First-principles data

Task: estimate the DFT (PBE) result for the (010) surface plane of monoclinic ordered AlP0.5As0.5 [Cm, No. 8] (6.0 Å film).
Answer: theoretical Eg 0.37 eV

Task: estimate the GW (G0W0 from PBE) result for cubic CsRbSnCl6 [F-43m, No. 216].
Answer: theoretical Eg 5.10 eV

Task: estimate the PBE+D3 result for demicheleite-(Cl) (BiSCl).
Answer: theoretical Eg 1.80 eV
In experiments on it, the band gap is 1.89 eV (experimental value quoted from Springer Materials).

Q: What does DFT-LDA give for a sheet of WSSe [Imm2] (2 layers)?
A: The theoretical Eg is 1.23 eV.
Experiment gives WSSe (P3m1) an optical gap of 1.84 eV (film, 1 layer, photoluminescence band centre).

Q: What does HSE06@PBE give for cubic ordered Al0.125Ga0.875N [F-43m, No. 216]?
A: The theoretical Eg is 3.04 eV.

Q: What does PBE0@PBE give for the (10-11) surface plane of akimotoite (MgSiO3) (8.0 Å film)?
A: The theoretical Eg is 5.58 eV.
Experiment gives bulk MgSiO3 (enstatite, Pbca) a band gap of 8.8 eV (300 K, normal-incidence specular reflectance).

Task: estimate the HSE03 result for the (110) surface plane of metacinnabar (HgS) (12.5 Å film).
Answer: theoretical Eg 1.05 eV
Measurements on HgS (F-43m) find an optical gap of 0.54 eV (film, absorption edge from transmission and reflection).

Q: What does HSE06 hybrid DFT give for the (100) surface plane of orthorhombic Mg2SnO4 [Pbam, No. 55] (10.4 Å film)?
A: The theoretical Eg is 3.29 eV.

Q: What does HSE06@PBE give for hexagonal AlN [P-6m2, No. 187]?
A: The theoretical Eg is 3.04 eV.
In experiments on AlN (wurtzite, P63mc), the band gap is 6.2 eV (298 K).

Q: What does r2SCAN meta-GGA give for the (111) surface plane of cubic Cu3Ni [Pm-3m, No. 221] (8.2 Å film)?
A: The theoretical Eg is 0.00 eV.
Measurements on bulk Cu0.75Ni0.25 (alloy, Fm-3m) find a band gap of 0 eV (metallic, no gap).

Task: estimate the DFT (PBE) result for In4AlGa3O12 [R3].
Answer: theoretical Eg 1.74 eV

Q: What does DFT-LDA give for the (11-20) surface plane of trigonal CdZn2Te3 [P3m1, No. 156] (4.3 Å film)?
A: The theoretical Eg is 2.17 eV.

Task: estimate the DFT (PBE) result for the (111) surface plane of Ge-I (13.3 Å film, hydrogen-capped).
Answer: theoretical Eg 0.26 eV

Task: estimate the HSE06@PBE result for rhombohedral GeSe [R3m].
Answer: theoretical Eg 0.58 eV
In the lab, GeSe (orthorhombic, Pnma) shows a band gap of 1.16 eV.

Task: estimate the DFT-LDA result for rhombohedral ordered Mg0.5Zn0.5O [R-3m, No. 166].
Answer: theoretical Eg 2.63 eV
Experiment gives Mg0.5Zn0.5O (alloy, P63mc) a band gap of 4.5 eV (film).

Task: estimate the HSE06@PBE result for the (010) surface plane of monoclinic BaGa2As2 [P2_1/c, No. 14] (14.8 Å film).
Answer: theoretical Eg 1.42 eV